W₃Si₂Ge₄ [Fmm2, orthorhombic] by DFT (PBE) => volume 15 Å³/atom
wurtzite AlN by PET-MAD-S 1.6 (machine-learned potential) => volume 10 Å³/atom [experimental value: volume = 10.43 Å³/atom (diffraction)]
Tl₆Al₄Ga₂S₃Se₉ [Cm, monoclinic] by PBE+D3(BJ) => volume 27 Å³/atom
B2 TmZn by MACE-MPA-0 (machine-learned potential) => volume 22 Å³/atom [experimental value: volume = 21.70 Å³/atom (diffraction)]
fcc Ir by DFT (PBEsol) => volume 14 Å³/atom [experimental value: volume = 14.15 Å³/atom (diffraction)]
SnWO4 [I41md] by DFT (PBEsol) => volume 12 Å³/atom [experimental value: SnWO4 (Pnna): volume = 13.65 Å³/atom (diffraction)]
r-BN [R3m] by DFT-LDA => volume 9 Å³/atom [experimental value: BN (F-43m): volume = 5.91 Å³/atom (diffraction)]
Th2SeS5 [Pm] by rVV10 => volume 27 Å³/atom
ScGaBiAlO₆ [R3, rhombohedral] by DFT (PBE) => volume 11 Å³/atom
CdZnSSe [Pmm2] by DFT (PBE) => volume 25 Å³/atom
Al₄GaP₅ [Cm, monoclinic] by MACE-MPA-0+D3(BJ) (machine-learned potential) => volume 20 Å³/atom
HfMoWTiO₈ [Pmmm, orthorhombic] by DFT (PBE) => volume 12 Å³/atom
In3P2As [Cm] by PET-MAD-S 1.6+D3(BJ) (machine-learned potential) => volume 26 Å³/atom
BiSb₃SeTe₅ [Cm, monoclinic] by PET-MAD-S 1.6+D3(BJ) (machine-learned potential) => volume 32 Å³/atom
LiH [Fm-3m] by r2SCAN meta-GGA => volume 8 Å³/atom [experimental value: volume = 8.16 Å³/atom (diffraction)]
SnSi₂Ge₃ [C2, monoclinic] by PET-OMat-S (machine-learned potential) => volume 24 Å³/atom
ZrTiO4 [P2/c] by DFT (PBE) => volume 13 Å³/atom
L12 ScIn₃ by DFT (PBEsol) => volume 22 Å³/atom [experimental value: volume = 22.18 Å³/atom (diffraction)]
Bi₂S₃ [C2/m, monoclinic] by SevenNet-l3i5+D3(BJ) (machine-learned potential) => volume 25 Å³/atom [experimental value: Bi2S3 (Pnma): volume = 25.35 Å³/atom (diffraction)]
CrBr2 [C2/m] by r2SCAN+rVV10 (remark: not the ground state) => volume 27 Å³/atom
Ca₂PbSnO₆ [C2/m, monoclinic] by PBE+D3(BJ) => volume 14 Å³/atom
InAl3 [Pmmm] by PET-OMat-S (machine-learned potential) (remark: doubtful: it relaxed to a cell whose proportions differ from the given one's by over 8%) => volume 19 Å³/atom
GeSi2C2Sn [Imm2] by r2SCAN meta-GGA => volume 15 Å³/atom
tetragonal SrTiO3 [I4/mcm] by RPBE (remark: doubtful) => volume 13 Å³/atom [experimental value: volume = 11.84 Å³/atom (diffraction)]